1. ScPt5As [P4/mmm]: DFT-PBEsol incompressibility 216 GPa
2. NiCu [Pm-3m, no. 221]: DFT-PBEsol (remark: doubtful: the cell is unstable against strain in DFT) incompressibility 194 GPa
3. VRuCrPt [Pmmm]: MACE-MPA-0 (machine-learned potential) incompressibility 204 GPa
4. Cd3ZnTe2Se2 [Cm, no. 8], ordered P1 structure with 50% unlike-atom pairs: PET-OMAD-S (machine-learned potential) incompressibility 47 GPa
5. Fe2MnB2 [P4/mbm, no. 127]: DFT (LDA) incompressibility 291 GPa
6. BaTaCoO6 [P312, no. 149]: DFT-PBEsol incompressibility 99 GPa
7. Hf2Nb2WC5 [R3m, no. 160]: MACE-MPA-0 (machine-learned potential) incompressibility 323 GPa
8. rock salt InN [Fm-3m, no. 225], under 1 GPa pressure: DFT-r2SCAN incompressibility 191 GPa [expt.: InN (rock-salt, Fm-3m): bulk modulus = 163 GPa (high-pressure phase, zero-pressure value, energy-dispersive XRD)]
9. CsMnBiCl6 [P312, no. 149]: DFT-PBEsol incompressibility 15 GPa
10. MgHgZn4Te6 [P3m1, no. 156]: PET-OMat-S+D3(BJ) (machine-learned potential) incompressibility 44 GPa
11. Cs2RbIrO6 [Fm-3m, no. 225]: DFT (LDA) incompressibility 56 GPa
12. MgGeO3 [R32, no. 155]: DFT-PBEsol incompressibility 183 GPa [expt.: MgGeO3 (R-3): bulk modulus = 180 GPa (single crystal, high-pressure single-crystal X-ray diffraction)]